DFT results

According to DFT-PBEsol, Fe<sub>5</sub>Ni<sub>6</sub>Al intermetallic (#71) has a lowest ω<sub>opt</sub>(Γ) (< 0 if imaginary) of 139.8 cm^-1.

Measurements on unstrained NbIr (P4/mmm) find a volume of 15.67 Å³/atom (diffraction). According to PET-MAD-S 1.6 (machine-learned potential), NbIr (P4/mmm) (-2.4% biaxial strain in the (100) plane) has a volume per atom of 15.6 Å3/atom.

According to DFT-PBEsol, IrAl<sub>5</sub> intermetallic (#123) has a density of states within about 0.2 eV of the Fermi energy of 0.333 states/eV per atom.

At the DFT-PBEsol level, Pd<sub>2</sub>AgCu<sub>3</sub> intermetallic (#139) shows a bulk modulus K of 169 GPa.

At the hybrid DFT (HSE06) level, the indium copper oxide In<sub>3</sub>CuO (#127) shows a computed band-gap energy of 0.00 eV.

Experimentally, MoSe1.5Te0.5 (alloy, P63/mmc) has an optical gap of 1.42 eV (1 layer, photoluminescence peak). At the DFT (LDA) level, ordered MoSe<sub>1.5</sub>Te<sub>0.5</sub> (#187) shows a computed band-gap energy of 0.49 eV.

At the hybrid DFT (HSE06) level, the strontium tin sulfide SrSnS<sub>3</sub> (#221) shows a density of states within about 0.2 eV of the Fermi energy of 0.276 states/eV per atom.

At the rev-vdW-DF2 level, PoBiBr (#156) shows a ΔH<sub>f</sub> of -0.56 eV/atom.

At the DFT-PBEsol level, ordered Sc<sub>0.5</sub>Ga<sub>0.5</sub>N (#8) shows a ΔH<sub>f</sub> of -1.09 eV/atom.

In the lab, NaHO (Cmcm) shows a formation enthalpy of -425.61 kJ/mol (298.15 K). According to DFT-PBEsol, monoclinic NaHO (P21/m) has a ΔH<sub>f</sub> of -1.35 eV/atom.

According to DFT (r2SCAN), MgP<sub>2</sub>O<sub>6</sub> (magnesium metaphosphate) (#162) (lattice fixed to that of MgAs<sub>2</sub>O<sub>6</sub>) has a bulk modulus K of 94 GPa.

At the TM level, Cr<sub>3</sub>Pb<sub>2</sub>As<sub>2</sub>O<sub>2</sub> (#119) ((001) plane strained biaxially by -1%) shows a total magnetic moment per atom of 0.39 μ_B/atom.